compound & space group & system & theory & result & experiment \\
\hline
Al$_{2}$Ga$_{3}$N$_{2}$Sb$_{3}$ & Cm & with the lattice vectors of Ga$_{3}$Al$_{2}$N$_{2}$As$_{3}$ & PBEsol & average DOS within approximately ±0.2 eV of the Fermi level 0.132 states/eV per atom & - \\
YbRuO$_{3}$ (ytterbium ruthenium oxide) & Pnma & - & MACE-MPA-0 (machine-learned potential) & Hill-averaged shear modulus G$_{H}$ 56.01 GPa; Young's modulus (Voigt–Reuss–Hill average) 153.5 GPa; ν$_{VRH}$ 0.370; longitudinal acoustic velocity (polycrystalline average) 5.331 km/s; polycrystalline shear wave velocity 2.423 km/s; Debye temperature from elastic constants 363.3 K & - \\
PuNTe & P4/nmm & - & rVV10 & E$_{f}$ -1.19 eV atom⁻¹ & - \\
N & P6$_{3}$/mmc & +2% equibiaxial strain in (0001), other strain components zero & DD-r2SCANH & calculated minimum direct band gap 14.76 eV & N2 (Pa-3): optical gap = 8.5 eV (film, 6 K, VUV absorption) \\